[hybrid DFT (HSE06)] Sr3PbSe4 in #123, +1% biaxial strain in the (001) plane, other dimensions held: calculated energy gap = 1.8 eV
[DFT (PBEsol)] Ti6ZnSb2 in P-62m: electrical resistivity at 300 K = 48 uOhm cm
[SevenNet-0 (machine-learned potential)] MnFePt in #44, on the lattice of MnFeNi (remark: without LO-TO splitting): maximum zone-center phonon frequency (no LO-TO splitting) = 366 cm^-1
[hybrid DFT (HSE06)] BaMgTe2 in #166: calculated energy gap = 2.1 eV
[r2SCAN+rVV10] Sr2AgAuCu2Si4 in #21: cell volume per atom = 18 Å3/atom
[DFT (LDA)] TaAu in #129: cell volume per atom = 17 Å3/atom
[r2SCAN+D3(BJ)] AcAgOSe in #129, +1.5% biaxial strain in the (110) plane, other dimensions held: calculated energy gap = 1.4 eV
[LAK] Ag3In2GaO6 in #12 (remark: doubtful: it includes the strain energy of another functional's geometry): heat of formation = -1.4 eV atom⁻¹
[DFT (r2SCAN)] RbAgNa2SeS in #44, on the lattice of RbKNa2SeS (remark: without LO-TO splitting): maximum zone-center phonon frequency (no LO-TO splitting) = 245 cm^-1
[hybrid DFT (HSE06)] InGa2B2P5 in #160: calculated energy gap = 0.8 eV
[DFT (r2SCAN)] CdTe in #5: cell volume per atom = 31 Å3/atom [lab value: CdTe (F-43m): volume 34.01 Å³/atom (diffraction)]
[r2SCAN+D3(BJ)] CsK3H4 in I4/mmm, +2.4% biaxial strain in the (001) plane: cell volume per atom = 26 Å3/atom